Compound  Symmetry  measured  Theory  Volume [Å³/atom]
Ba4NaAgLi2Te4F4  I-42m  -  PBEsol  24.8
AlPo2Tl  I4/mcm  -  PBEsol  31.6
Nb3Ta2N5  Cm  -  PBEsol  10.6
GeN2Sn  Ima2  -  PET-OMat-S (machine-learned potential)  14.4
BNb2Ru6  Fm-3m  -  PBEsol  13.5
CeRbSe2  R-3m  volume = 32.86 Å³/atom (153 K, diffraction)  MS1  34.0
BaZn2Sb2  P4/nmm  -  PET-OMat-S (machine-learned potential)  27.4
CoGe3Ni3Zr2  Amm2  -  r2SCAN  14.2
Br6MgRbSb  P312  -  PET-OMat-S (machine-learned potential)  38.6
FeN2  Pnnm  -  LDA  7.2
AlGa3Ge2Rh4  Cm  -  r2SCAN  15.5
CdHgMg4S4Se2  Pm  -  WC  24.9